## phi-Al10Mn3
HSE03 results
density of states within about 0.4 eV of the Fermi level: 0.373 states/eV per atom
spin polarisation near the Fermi level: -2.83 %
largest spin moment on one atom: 3.465 μB

## Ag8Ni (#139)
DFT-LDA results
density of states within about 0.4 eV of the Fermi level: 0.446 states/eV per atom

## Mg15Sb (#187), Ag_Mg defect (site 2 of 5), substitution level 1/45
GGA-PBEsol results
density of states within about 0.4 eV of the Fermi level: 0.398 states/eV per atom

## ordered W0.5Mo0.5S2 (#160)
HSE06+D3(BJ) results
calculated widest gap near the Fermi level: 1.240 eV
calculated gap between filled and empty levels: 1.240 eV
experiment: W0.5Mo0.5S2 (alloy, P63/mmc): band gap 1.4 eV (photoluminescence at ambient conditions)

## Al4IIn4S7 (#8), long dopant–dopant distance
GGA-PBEsol results
density of states within about 0.4 eV of the Fermi level: 0.059 states/eV per atom

## LiRbTe (#129), neutral H_i defect, 48-atom supercell, referenced to the pure elements
r²SCAN results
defect formation energy: 1.97 eV

## Al4FeMn (#123), (101) facet, d_slab = 5.6 Å
PBEsol+DMFT results
largest lasting moment of a d shell in the paramagnet: 2.916 μB
largest instantaneous moment of a d shell: 3.207 μB

## Ag2TlAsS4 (I222), (100) surface, 10.0 Å film
rSCAN results
remark: doubtful: the cells may differ in a second way, such as a distortion that only some of them made, so their differences needn't come from the stated change
electron affinity: 4.20 eV

## Sc2Ga8Al (P4/mmm), neutral Al-on-Ga antisite (site 3 of 3), 44-atom cell, from the pure elements
r²SCAN results
defect formation energy: 0.08 eV

## CoCuInSc (#216), (110) facet, d_slab = 6.6 Å
HSE results
remark: doubtful
work function: 3.91 eV

## Ni7Pd5, slab cut parallel to the (100) plane, ~12 Å thick ({10-12} of the parent hexagonal lattice), outermost Pd replaced by Ge
HSE results
net moment: 0.63 μB per atom

## HfMoO4 (#141)
r²SCAN results
mean electron mass: 1.03 electron masses

## CaO4Ti2 (#63), Bi_Ca defect, substitution level 1/6
GFN1-xTB (tight binding) results
density of states within about 0.4 eV of the Fermi level: 0.981 states/eV per atom

## Be2Hf (#191)
SCAN+rVV10 results
calculated band gap: 0.00 eV

## ordered LaTe0.75S0.25 (#166), (11-20) facet, d_slab = 6.5 Å
GGA-PBEsol results
work function: 2.72 eV

## Mg2RuH6 (Fm-3m), (111) surface, 15.2 Å film
BLYP results
electron affinity: 1.83 eV

## ordered Hf0.75Zr0.25O2 (#111)
HSE results
calculated widest gap near the Fermi level: 6.150 eV
calculated gap between filled and empty levels: 6.150 eV

## Al3HfNiRh2Zr2 (#38)
GGA-PBEsol results
volume: 16.3 Å³ per atom

## Sr2P (R-3m), (10-11) surface, 11.2 Å film
r2SCAN+SOC results
density of states within about 0.2 eV of the Fermi level: 0.449 states/eV per atom

## NaSrCuF6 (P312), neutral Cu interstitial, 27-atom cell, from the pure elements
GGA-PBEsol results
defect formation energy: -1.68 eV

## Fe3Pt2Ni5 (P4/mmm)
AM05 results
density of states within about 0.4 eV of the Fermi level: 1.151 states/eV per atom
spin polarisation near the Fermi level: -38.51 %
largest spin moment on one atom: 2.687 μB

## Cd5S6Zn (#6), neutral V_Cd defect (site 2 of 5), cell size N_atoms = 24
r²SCAN results
remark: doubtful: the moment doesn't fit the electron count, so bands are partly filled on this k-mesh
net spin moment of the cell: 1.659 μB
largest spin moment on one atom: 0.358 μB

## ordered Mg0.5Zn0.5Pd (#71)
GGA-PBEsol results
volume: 14.5 Å³ per atom

## NbS2Se6W3 (#44), neutral V_W defect (next to 6 Se), cell size N_atoms = 24
r2SCAN+rVV10 results
density of states within about 0.4 eV of the Fermi level: 0.418 states/eV per atom

## CdSnTe4Zn2 (#82), (100) facet, d_slab = 16.3 Å
HSE results
calculated band gap: 1.45 eV

## AuIr2Ti2 (#127), Pt_Ir defect, substitution level 1/12
r²SCAN results
density of states within about 0.4 eV of the Fermi level: 0.563 states/eV per atom

## F8Ni2Pt (#12), (001) facet, d_slab = 8.3 Å
GAM results
remark: not the ground state
largest spin moment on one atom: 1.652 μB

## tetragonal LaVO4 (I41/amd), W substituting for V, 12.5% W
r²SCAN results
lattice constant a: 7.478 Å
lattice constant c: 6.586 Å
mean distance from the doped site to its 4 nearest neighbours: 1.776 Å
change in volume per atom: 0.947 %

## Ag2Se4Te (#55), Ta_Te defect, substitution level 1/4
r2SCAN+rVV10 results
remark: doubtful: it includes the strain energy of another functional's geometry
substitution energy: -2.71 eV

## FeCo2Pt (P4mm), neutral Co vacancy (next to 8 Co and 4 Fe), 32-atom cell, from the pure elements
optPBE-vdW results
remark: doubtful: it includes the strain energy of another functional's geometry
defect formation energy: 1.36 eV

## Co3Nb2Ru (#194), (10-10) facet, d_slab = 8.2 Å
HSE12 results
calculated band gap: 0.00 eV

## AuCuSr2 (#11)
vdW-DF results
volume: 30.8 Å³ per atom